Computed values

When the (11-20) surface plane of 2H-CuScO2 (P6_3/mmc, no. 194) (d_slab = 8.0 Å) is calculated with DFT (PBEsol), the calculated smallest direct gap is 2.142 eV. Experimentally, bulk CuScO2 (3-layer polytype, R-3m) has an optical gap of 3.88 eV (powder, UV-vis absorption spectra).
When the (001) surface plane of NaScSi2O6 pyroxene (d_slab = 7.7 Å) is calculated with DFT (PBEsol), the surface energy is 1.35 J/m².
When 2H-SiC (P63mc) is calculated with DFT-LDA (remark: doubtful: it includes the strain energy of another functional's geometry), the formation energy is -0.28 eV per atom. As measured, SiC (phase not stated) has a formation enthalpy of -65.3 kJ/mol (298 K, marked uncertain).
We ran HSE06@PBE on the (11-20) surface plane of trigonal In3P2As (P3m1, no. 156) (d_slab = 4.2 Å) and found that its calculated smallest direct gap is 2.391 eV.
When monoclinic Hf2TaTiSi8 (Pm, no. 6) is calculated with DFT (PBE), the density of states within about 0.4 eV of the Fermi level is 0.344 states/eV per atom.
When a neutral Lu_i center in monoclinic La3LuO6 (Cm, no. 8) (30-atom cell, chemical potentials of the pure elements) is calculated with DFT-LDA, the formation energy is 3.78 eV.
We ran DFT (PBE) on an Al_Zn center in cubic ZnO (F-43m, no. 216) (1/16 substitution) and found that its calculated widest gap near the Fermi level is 0.673 eV and its calculated gap between filled and empty levels is 0.000 eV. As measured, undoped ZnO (zinc blende, F-43m) has a band gap of 3.27 eV.
We ran MACE-MPA-0 (machine-learned potential) on triclinic ZrTi2Si3O12 (P1, no. 1) and found that its shear modulus (Hill average) is 11.24 GPa, its Young's modulus (Hill average) is 27.52 GPa, its highest zone-centre vibration of the computed cell is 1059 cm⁻¹, its energy of mixing from TiSiO4 and ZrSiO4 in the P2 structure is 5.811 meV/atom, its Poisson's ratio (Hill average) is 0.224 and its longitudinal speed of sound in a polycrystal is 3.520 km/s.